DFT results

IrZn7 intermetallic (Fm-3m)
functional: DFT-HSE06
N(E) within ~0.2 eV of EF: 0.262 states/eV per atom

La6SiC2I6 (C2/m), with the lattice vectors of Y6SiC2I6
functional: HSE06+D3(BJ)
computed Eg (direct): 0.440 eV

KPrS2 (R-3m), -1.6% biaxial strain in the (0001) plane
functional: vdW-DF2
remark: doubtful: the cells may be in different spin or electronic states, so their differences needn't come from the stated change
N(E) within ~0.2 eV of EF: 1.585 states/eV per atom
⟨vF⟩: 0.542 10⁵ m/s

P (Im-3m)
functional: r2SCAN+D3(BJ)
V/N: 13.9 Å³/atom
measured: P (Cmce): volume 19.03 Å³/atom (293 K, diffraction)